First-principles data

Compound & Space group & System & Functional & Computed E$_{gap}$ [eV] & measured \\
\hline
Sr2LaTaO6 & R-3 & - & hybrid DFT (HSE06) & 5.16 & - \\
IO$_{2}$F & Cc & - & SCAN+rVV10 & 3.21 & - \\
InCdGaF$_{6}$ & P312 & +3.6% (0001) biaxial strain, out-of-plane dimension fixed & PBE0+SOC & 4.64 & - \\
MnCoNiMg & F$\bar{4}$3m & - & DFT (PBEsol) & 0.00 & - \\
Sc2SeS & R3m & - & HISS & 0.00 & - \\
AgBi$_{3}$S$_{6}$ & P$\bar{1}$ & - & HISS & 0.00 & - \\
CaAg$_{2}$Si$_{2}$ & I4/mmm & - & DFT (r2SCAN) & 0.00 & - \\
GaAl$_{3}$N$_{3}$As & P3m1 & -1.6% (0001) biaxial strain & DFT (LDA) & 0.00 & - \\
Ba$_{2}$SrLa$_{3}$N$_{3}$O$_{3}$ & Cm & - & DFT (LDA) & 1.16 & - \\
ordered Zr$_{0.5}$Ti$_{0.5}$Te$_{2}$ & P2/m & strained +1.8% in shear between [010] and [100] & HSE06+D3(BJ) & 0.00 & - \\
Ti$_{5}$W$_{4}$ & P$\bar{3}$m1 & fixed V$_{5}$W$_{4}$ cell & hybrid DFT (HSE06) & 0.00 & - \\
MgSc$_{2}$O & R$\bar{3}$m & - & HSE12s & 0.00 & - \\
open-framework Si (Si24) & Cmcm & +1% (010) biaxial strain & DFT (LDA) & 0.36 & unstrained Si (Si24, Cmcm): band gap 1.35 eV (quasi-direct) \\
LuTiSn & P4/nmm & - & HISS & 0.00 & - \\
ordered CdCuSi$_{0.5}$Ge$_{0.5}$ & P$\bar{6}$m2 & - & DFT (PBEsol) & 0.00 & - \\
ZnIn$_{2}$Te$_{4}$ & R3m & - & HSE06+D3(BJ) & 0.65 & ZnIn2Te4 (I-4): band gap 1.4 eV (indirect, photoconductivity) \\
chalcopyrite BeSiN$_{2}$ & - & - & QSGW & 5.90 & - \\
Hg$_{2}$SnTe$_{2}$Se$_{2}$ & P2 & under 6 GPa pressure & TASK & 0.58 & - \\
PbGe$_{3}$Si & Imm2 & -3% strain applied along the [010] axis & hybrid DFT (HSE06) & 0.00 & - \\
chalcopyrite AgAlS2 & I-42d & - & B1WC & 3.04 & band gap 3.13 eV (single crystal, room-temperature gap) \\
V2Sn3S7Se3 & P3m1 & - & r2SCAN+D3(BJ) & 0.00 & - \\
Rb$_{2}$GeF$_{6}$ & Fm$\bar{3}$m & fixed Cs$_{2}$GeF$_{6}$ cell & GLLB-SC & 11.06 & - \\
La$_{2}$Ir$_{3}$Ga & R$\bar{3}$m & - & DFT (r2SCAN) & 0.00 & - \\
Cu$_{8}$Ge & I4/mmm & - & DFT (PBEsol) & 0.00 & - \\